Computed values

[strained cells' stresses (r2SCAN)] HgZn₂Te₃ (Cc, no. 9): longitudinal elastic constant c_l (input to AMSET) = 74 GPa
[r2SCAN] ScFeB₄ (Pbam, no. 55): V/N = 8.6 Å3/atom
[HSE06] Ge2TeS (P21/m): net magnetization = 0.00 μB per atom
[HSE06] Ag2MgSiTe4 (I-4): computed band gap = 1.75 eV
[r2SCAN+rVV10] Ba2TeI2 (P-3m1): maximum directional lattice thermal conductivity at 300 K from the Boltzmann transport equation with r2SCAN = 1.11 W/(m·K)
[r2SCAN] potassium metaarsenate (KAsO₃) (P-1, no. 2): density = 3.06 g/cm³, decomposition energy (negative if stable) = -18 meV per atom, cohesive energy = 4.08 eV atom⁻¹
[Meep, on r2SCAN] GdCu₂ (Imma, no. 74): extinction ratio of the wire grid at 365 nm = 23.1 dB, wire-grid polarizer transmittance at 365 nm = 65 %
[r2SCAN] NbW (Cmmm): compression modulus = 244 GPa
[Boltzmann equation in PET-MAD, on a structure that the potential relaxed and DFT didn't] InSiS₃ (R-3, no. 148), temperature: 300: average phonon thermal conductivity at 300 K from Boltzmann transport with an ML potential = 4.33 W/(m·K), MLIP-BTE average κ_lat at 300 K with no isotope scattering = 4.36 W/(m·K), avg. phonon linewidth/frequency (300 K, BTE, ML potential) = 1.94 %, wave-like tunneling fraction of κ_L at 300 K from the Boltzmann transport equation with a machine learning potential = 3.55 %, relative contribution of four-phonon processes to the scattering of heat-carrying modes at 300 K, from the Boltzmann transport equation with a machine-learned potential = 5.2 %, phonon mean free path at 50% cumulative lattice thermal conductivity at 300 K (BTE, machine-learning potential) = 65.9 nm
[a model fitted to full electron-phonon transport (PBEsol, on bands fitted to HSE06's, with spin-orbit coupling)] AgAl₃As₂Se₂ (P-4m2, no. 115): optimised power factor S²σ for hole doping (directional mean, model calibrated on full matrix elements) = 8.4 μW/(cm K²)
[r2SCAN] Ba₄Fe₂S₄I₅ (I4/m, no. 87): largest site-resolved magnetic moment = 3.22 Bohr magnetons, μ_0M = 0.00 T, lowest energy among non-FM spin configurations, referenced to FM = -317 meV per magnetic atom
[r2SCAN] Ba₂SrTi₃O₉ (Cmm2, no. 35): ε_∞ (r2SCAN) = 5.50
[r2SCAN] Li₄Sr₃Ge₂N₆ (C2/m, no. 12): percentage of the positive CTE contribution offset by negative-Grüneisen modes at 300 K (r2SCAN) = 0.00 %, orientationally averaged coefficient of linear thermal expansion α_L at 300 K from fully quasiharmonic r²SCAN calculations = 14.7 ppm/K, r2SCAN-calculated strength of the thermoelastic relaxation at 300 K = 18.08 parts per thousand
[HSEsol] Ag₂CuSbTe₄ (I-42m, no. 121): net magnetization = 0.00 μB per atom
[r2SCAN] AgCdGaTe₃ (Cm, no. 8): lattice thermal conductivity κ_a at 300 K from r2SCAN BTE calculations = 1.71 W/(m·K), r2SCAN lattice thermal conductivity κ_L in the b direction at 300 K from the phonon Boltzmann equation = 2.18 W/(m·K), lattice thermal conductivity along [001] at 300 K obtained by solving the BTE with r2SCAN force constants = 1.81 W/(m·K), phonon mean-free-path at a normalised accumulated thermal conductivity of 0.5 at 300 K (Peierls–Boltzmann equation, r²SCAN) = 69.1 nm, isotopically pure average lattice thermal conductivity at 300 K (r2SCAN, BTE) = 1.90 W/(m·K), r2SCAN BTE 4ph share of heat-carrying phonon scattering at T = 300 K = 25.4 %
[r2SCAN] Y2InGa2 (P4/mbm): net magnetization = 0.00 μB per atom
[r2SCAN] ScNiSn (P-62m, no. 189): V/N = 17.5 Å3/atom [observed: ScNiSn (Pnma): volume 18.03 Å³/atom (diffraction)]
[r2SCAN+rVV10] Mo3Te3Se (R-3): net magnetization = 0.00 μB per atom
[r2SCAN+rVV10] Mg5Te4S (I-4m2): computed band gap = 2.77 eV
[r2SCAN] TiCrIr₂B₂ (P-62m, no. 189): energy lowering from the most stable collinear to a non-collinear spin structure = 12.9 meV per magnetic atom, stabilisation energy of non-collinear magnetic order at fixed crystal structure = 21.2 meV per magnetic atom, energy lowering from the most stable planar or collinear to a non-coplanar spin structure = 0.0 meV per magnetic atom, stabilization energy of the most stable spin configuration found, collinear or not, relative to the trial's own configuration = 12.9 meV per magnetic atom, spin-spin angle θ_ij of the nearest noncollinear pair = 120 deg, net moment per magnetic atom from an unconstrained noncollinear calculation = 0.00 Bohr magnetons
[HSE06+D3] ordered CdTe₀.₂S₀.₈ (I-4, no. 82): heat of formation = -0.67 eV atom⁻¹
[r2SCAN+rVV10] RbNaS (P4/nmm, no. 129): V/N = 27.2 Å3/atom [observed: volume 27.78 Å³/atom (diffraction)]
[r2SCAN] NaNi4P2 (P42/mnm): density = 6.19 g/cm³, decomposition energy (negative if stable) = 6 meV per atom, cohesive energy = 4.27 eV atom⁻¹, N(E_F) = 0.59 per eV per atom
[the Boltzmann equation for a metal (on r2SCAN's electron-phonon coupling, with PBEsol's spin-orbit correction)] Ta₂BC (Cmcm, no. 63): conduction-electron mean free path at 300 K calculated with r2SCAN plus any correction for spin-orbit interaction = 4.6 nm, electron-phonon resistivity ρ_e-ph at T = 300 K = 35.02 μΩ-cm, 300 K resistivity of 8-nm-wide square nanowires from r2SCAN, corrected for spin-orbit interaction where applicable = 41.0 μΩ-cm, Drude relaxation time at 300 K (r2SCAN, with any spin-orbit correction) = 5.9 fs, maximum-to-minimum directional resistivity ratio from r2SCAN with any spin-orbit coupling correction = 1.39, lowest principal value of ρ_e-ph at 300 K from r2SCAN with any correction for spin-orbit interaction = 29.93 μΩ-cm
[r2SCAN+DMFT at 600 K with no U on the anions and a fixed double counting] Zr₃Co₃Sb₃H₂ (P-62m, no. 189): light transmittance τ_v (metal film, thickness 10 nm, DMFT) = 20 %, PM-phase bandgap E_g in the DMFT calculation of optical spectra = 0.0 eV, DMFT optical conductivity integrated up to 0.5 eV, normalized to the band-structure value = 91 %, optical absorption coefficient α at λ = 5000 nm (DMFT) = 22.7 per μm, DMFT reflectance at 5000 nm = 82 %, solar-weighted absorptance of a smooth, flat surface from dynamical mean-field theory = 47.1 %
[r2SCAN] Os₂NbGa (Fm-3m, no. 225): rigidity modulus = 131 GPa, elastic modulus = 340 GPa
[r2SCAN, from the optical spectrum] NdPd2Sn2 (P4/nmm): plasma frequency of the Drude term = 5.07 eV
[r2SCAN] BaFe₂Al₉(20-21) (P6/mmm, no. 191): E_surf = 1.28 J/m²
[r2SCAN] TaNiOs (P6₃/mmc, no. 194): compression modulus = 301 GPa
[perturbation theory (r2SCAN)] CdAl₄Sb₄S (I-4, no. 82), temperature: 600, bands: hse06, carriers: holes, doping: 19: optical dielectric constant (AMSET input) = 10.4
[vdW-DF3-opt2] Nd₃N₂Cl (P6₃/mmc, no. 194): V/N = 19.2 Å3/atom
[r2SCAN+U] VMo₂O₆ (Pmn2₁, no. 31): rigidity modulus = 105 GPa, elastic modulus = 276 GPa